- AgSbS2 [No. 15]: r²SCAN density 5.45 g/cm³, energy above competing phases 36 meV/atom, cohesive energy 3.06 eV/atom; vs observed: AgSbS2 (miargyrite, C2/c): density 5.26 g/cm³
- K4OBr2 [No. 12]: r2SCAN+rVV10 formation energy -1.60 eV/atom
- PtS [P42/mmc]: r²SCAN formation energy -0.55 eV/atom; vs observed: formation enthalpy -81.671 kJ/mol (298 K)
- elpasolite Cs2NaLaBr6 [No. 225]: PBEsol volume 37.8 Å³/atom
- LiF [No. 194]: HSE06 calculated least direct gap 9.98 eV; vs observed: LiF (Fm-3m): band gap 14.2 eV
- TlPb2Ta3O10 [Cmcm]: r²SCAN calculated band gap 1.72 eV
- NaBaBiF6 [P3]: r²SCAN volume 15.2 Å³/atom
- SnS2 [I41/amd]: r2SCAN+rVV10 volume 24.6 Å³/atom